Calculated properties

At the HSE06 hybrid DFT level, trigonal lanthanum magnesium iridium oxide LaMgIrO6 [No. 149] shows a maximum absolute site-projected moment within Ir spheres of 0.78 μB and a maximum absolute site-projected moment within O spheres of 0.12 μB. According to HSE06 hybrid DFT, tetragonal lithium calcium lutetium fluoride Li2CaLuF8 [No. 82] has a maximum absolute site-projected moment within F spheres of 0.13 μB. Experiment gives Cu2Te2O5Br2 (P-4) an ordered moment of 0.395 μB (single crystal, for Cu, 2 K, single-crystal neutron diffraction). According to HSE06 hybrid DFT, tetragonal Cu2Te2O5Br2 [No. 81] has a maximum absolute site-projected moment within Cu spheres of 0.71 μB. According to HSE06 hybrid DFT, KNaFeBr4 [P21] has a maximum absolute site-projected moment within Fe spheres of 3.53 μB.